Computed values

AgAlO2 (R-3m, rhombohedral) / GGA-PBEsol / mean atomic volume: 10.4 Å³ per atom; vs lab value: AgAlO2 (P63/mmc): volume = 11.09 Å³/atom (diffraction)
Li2Ni3SbO8 (R-3m), +4.5% biaxial strain in the (0001) plane / MACE-MPA-0 (machine-learned potential) / strain energy Es: 27.01 meV/atom / average in-plane stress (tensile positive): 8.737 GPa
Cu6Al5 (C2/c, monoclinic), +3% biaxial strain parallel to (001) / PET-OMAD-S (machine-learned potential) / strain energy Es: 8.142 meV/atom / average in-plane stress (tensile positive): 2.679 GPa
InBNP (P3m1, trigonal) / GGA-PBE (remark: doubtful) / elastic tensor component C44: 47.91 GPa / Poisson's ratio from the Hill-averaged bulk and shear moduli: 0.256 / polycrystalline P-wave velocity: 6.659 km s⁻¹ / vt (polycrystal): 3.812 km s⁻¹ / Debye temperature ΘD from the average sound velocity: 521.7 K